DFT results

We ran DFT (LDA) on HfTiN2 [Pmmn] (at 3 GPa) and found that its D(EF) is 0.295 states/eV per atom.

When WV [Cmmm] ((001) in-plane biaxial strain of +1%) is calculated with revPBE, the D(EF) is 0.988 states/eV per atom, the mean Fermi speed is 4.586 10⁵ m/s, the strain energy per atom is 3.170 meV atom⁻¹ and the average in-plane stress (tensile positive) is 3.489 GPa.

We ran DFT-PBEsol on Cu3Au-type SnPt3 and found that its D(EF) is 0.310 states/eV per atom, its mean Fermi speed is 3.082 10⁵ m/s, its Voigt–Reuss–Hill shear modulus is 69.36 GPa, its Hill-averaged Young's modulus is 189.2 GPa, its elastic stiffness coefficient c11 is 307.1 GPa and its elastic stiffness coefficient c12 is 193.5 GPa.

When Ni3Co3Mo2 [Pmmm] is calculated with DFT-r2SCAN, the D(EF) is 1.135 states/eV per atom.

When MoReTe4 [P-6m2] (at 3 GPa) is calculated with DFT-PBE (remark: doubtful: the k-mesh, or the interpolation on it, may be too coarse), the D(EF) is 0.539 states/eV per atom.

When VTaMoC3 [P3m1] is calculated with LDA (VWN), the D(EF) is 0.519 states/eV per atom.

When BiI [F-43m] is calculated with PBE+D3(BJ), the D(EF) is 1.218 states/eV per atom, the mean Fermi speed is 3.505 10⁵ m/s and the ΔE relative to C2/m (form 1) is 928.9 meV atom⁻¹.

We ran DFT-PBE on NbZrN2 [P3m1] (+2.25% [1-100]/[0001] shear strain) and found that its D(EF) is 0.806 states/eV per atom, its mean Fermi speed is 2.692 10⁵ m/s and its τ_shear is 0.914 GPa.

We ran DFT-PBEsol on Heusler InPd2Mg and found that its D(EF) is 0.369 states/eV per atom and its mean Fermi speed is 9.810 10⁵ m/s.

We ran DFT-PBEsol on CoB [Cmcm] (-1.2% [100] uniaxial strain) and found that its D(EF) is 0.338 states/eV per atom and its mean Fermi speed is 3.264 10⁵ m/s.

We ran DFT-PBEsol on Pb2ZrNbO6 [Pmm2] and found that its D(EF) is 0.269 states/eV per atom.

We ran DFT-r2SCAN on NbSiC2 [P-4m2] and found that its D(EF) is 0.665 states/eV per atom and its mean Fermi speed is 3.455 10⁵ m/s.

When NiSi2 [Fm-3m] ((111) in-plane biaxial strain of -1.5%) is calculated with DFT-PBE, the D(EF) is 0.303 states/eV per atom, the mean Fermi speed is 6.405 10⁵ m/s, the strain energy per atom is 4.699 meV atom⁻¹ and the average in-plane stress (tensile positive) is -4.095 GPa.

We ran DFT-r2SCAN on hexagonal WC and found that its D(EF) is 0.135 states/eV per atom.

When ZrCl [R-3m] is calculated with DFT-r2SCAN, the D(EF) is 0.256 states/eV per atom and the mean Fermi speed is 2.044 10⁵ m/s.

We ran DFT-PBEsol on Ti3Pd [Pm-3m] (remark: doubtful) and found that its D(EF) is 1.534 states/eV per atom and its mean Fermi speed is 2.313 10⁵ m/s.

When GaInNAs [P3m1] (+1.2% [1-100] uniaxial strain) is calculated with DFT-PBEsol, the D(EF) is 0.349 states/eV per atom, the strain energy per atom is 0.572 meV atom⁻¹ and the stress along the uniaxial loading direction (positive for tension) is 0.692 GPa.

When RuO2 [I41/amd] is calculated with DFT (LDA), the D(EF) is 0.713 states/eV per atom.

We ran DFT-PBE on MoIrO4 [Cmmm] (remark: not the ground state) and found that its D(EF) is 0.368 states/eV per atom, its spin polarization ratio near the Fermi energy is 23.67 % and its largest on-site spin moment is 0.616 μB.

We ran DFT (LDA) on AgCo [Cmmm] and found that its D(EF) is 1.194 states/eV per atom, its mean Fermi speed is 3.047 10⁵ m/s, its spin polarization ratio near the Fermi energy is -77.22 % and its largest on-site spin moment is 1.813 μB.

When In2Au [P-3m1] is calculated with DFT-PBEsol, the D(EF) is 0.341 states/eV per atom.

When Cd4SSe3 [P4/mmm] is calculated with DFT (LDA), the D(EF) is 0.246 states/eV per atom.

We ran DFT-PBE on TaSi2 [Fm-3m] and found that its D(EF) is 0.784 states/eV per atom and its mean Fermi speed is 5.648 10⁵ m/s.

We ran DFT-PBE on NbC [Fm-3m] (using the ZrC cell parameters) and found that its D(EF) is 0.454 states/eV per atom and its mean Fermi speed is 6.943 10⁵ m/s.

When 2H-VTe2 is calculated with r2SCAN+rVV10, the D(EF) is 0.165 states/eV per atom, the spin polarization ratio near the Fermi energy is 41.60 % and the largest on-site spin moment is 1.211 μB.

When ReSnS3Se [P3m1] is calculated with DFT (LDA), the D(EF) is 0.403 states/eV per atom, the spin polarization ratio near the Fermi energy is 80.32 % and the largest on-site spin moment is 0.833 μB.

When NaCl-type CuO (P = 16 GPa) is calculated with DFT-PBEsol, the D(EF) is 0.656 states/eV per atom and the mean Fermi speed is 5.036 10⁵ m/s.

When hcp Ni [P63/mmc] (started as hcp) is calculated with DFT-PBEsol, the D(EF) is 2.117 states/eV per atom, the mean Fermi speed is 2.088 10⁵ m/s, the spin polarization ratio near the Fermi energy is -84.69 %, the largest on-site spin moment is 0.612 μB and the total energy with respect to the face-centered cubic phase is 26.44 meV atom⁻¹. When Ni (Fm-3m) is measured, the ordered moment is 0.62 μB (for Ni, neutron scattering).

We ran DFT-r2SCAN on Hg2AgAu [Pmm2] ((001) in-plane biaxial strain of -0.75%) and found that its D(EF) is 0.319 states/eV per atom.

We ran LAK on TiIrSi2 [Pmn21] and found that its D(EF) is 0.509 states/eV per atom.

We ran DFT-r2SCAN on Ni2CoMgC [P4/mmm] (+3% [100]/[001] shear strain) and found that its D(EF) is 0.639 states/eV per atom, its strain energy per atom is 2.524 meV atom⁻¹ and its τ_shear is 2.432 GPa.

When VTi [Cmmm] (using the TiNb cell parameters) is calculated with DFT-PBEsol, the D(EF) is 2.406 states/eV per atom, the mean Fermi speed is 2.573 10⁵ m/s, the spin polarization ratio near the Fermi energy is -1.90 % and the largest on-site spin moment is 0.103 μB.